VO₂ (space group Pnma, orthorhombic) | PBEsol (remark: doubtful: the moment doesn't fit the electron count, so bands are partly filled on this k-mesh) | maximum local spin moment 0.742 μ_B
reidite (ZrSiO₄), (001) facet, thickness t = 10.6 Å | RPBE (remark: doubtful: it includes the strain energy of another functional's geometry) | surface energy γ 0.8 J/m^2
Cu3Au-type Pt₃Ti | LDA | avg. Fermi velocity vF 2.747 10⁵ m/s
(101̄0)-oriented MnCrTe₂ surface (space group P3̄m1, trigonal), thickness t = 7.1 Å | PBEsol | net magnetization 1.8 μB/atom
(001)-oriented NbYO₄ surface (space group P2/c, monoclinic), thickness t = 10.5 Å | r2SCAN | CBM depth below vacuum 3.5 eV
AlSe (space group C2/m, monoclinic), sheet, 4-layer stack | HSE06@PBE | calculated Eg^dir 2.885 eV
NdOI (space group P4/nmm), sheet, 1 layer | r²SCAN+D3(BJ) | ionisation energy 6.5 eV
SnSe2 (space group I-42d), P substituting for Se, 1 in 20 | PBE | cell length a 6.215 Å | c-axis lattice parameter 10.56 Å | average of the 2 shortest interatomic distances from the doping site 2.549 Å | volume change per atom -1.782 %
GaIn₄P₂Sb₃ (space group Cm, monoclinic) | PBEsol | average distance from P to its 4 nearest neighbors 2.551 Å
WMo, (001) film, about 10 Å thick ({211} on the underlying cubic axes), with V for the outermost W | PBE | calculated energy band gap 0.0 eV
(112̄0)-oriented InBP₂ surface (space group R3m, rhombohedral), thickness t = 7.4 Å | PET-MAD-S 1.6 (machine-learned potential) | surface energy γ 0.3 J/m^2
YInTeSe (space group R3m), (11-20) surface, 6.3 Å film | AM05 | ionisation energy 4.1 eV
ZnAs₂ (space group I4₁22, tetragonal) | PET-OMat-S (machine-learned potential) | mean atomic volume 22 Å^3/atom; vs experimental value: ZnAs2 (P21/c): volume 23.29 Å³/atom (diffraction)
BiSbTe3 (space group P2/m), sheet, 2 layers | SevenNet-l3i5+D3(BJ) (machine-learned potential) | cleaving energy 0.4 J/m^2
SnTaTe₄ (space group P2/m, monoclinic) | PBE+D3(BJ) | average interlayer spacing 6.267 Å
Ge₂C₃ (space group R3m, rhombohedral), sheet, 2-layer stack | r2SCAN | density of states within about 0.2 eV of the Fermi energy 0.120 states/eV per atom
Zn₂CdO₃ (space group Imm2, orthorhombic) | r²SCANh+D4 | calculated max. energy gap near EF 1.396 eV | calculated energy separation between the highest filled and lowest empty states 1.396 eV
GaAl₃In₄S₂Se₆ (space group P3m1, trigonal) | revPBE+D3(BJ) | calculated energy band gap 1.0 eV
Sn₂ZrPb₃O₉ (space group Cm, monoclinic) | MACE-MPA-0 (machine-learned potential) | mean atomic volume 15 Å^3/atom
(112̄0)-oriented Al₄Ti surface (space group R3̄m, rhombohedral), thickness t = 8.8 Å | r2SCAN | vacuum work function 3.7 eV
Pb2TeSe (space group P4/mmm) | rev-vdW-DF2 | bulk elastic modulus 45 GPa
beta-quartz SiO₂ | r²SCAN+rVV10 | calculated energy band gap 6.1 eV; vs experimental value: SiO2 (quartz, P3121): band gap 9.0 eV (approximate)
Pb₆SSe₂Te₃ (space group C2/m, monoclinic) | PBEsol | cell length a 7.634 Å | unit-cell edge length b 13.22 Å | c-axis lattice parameter 7.627 Å | density 8.310 g/cm^3 | mean distance to the closest neighbouring atom 3.050 Å | conventional unit cell angle β 109.5 degrees
(100)-oriented AlB₂N₂P surface (space group Imm2, orthorhombic), thickness t = 5.1 Å | PBE+D3 | ionisation energy 5.2 eV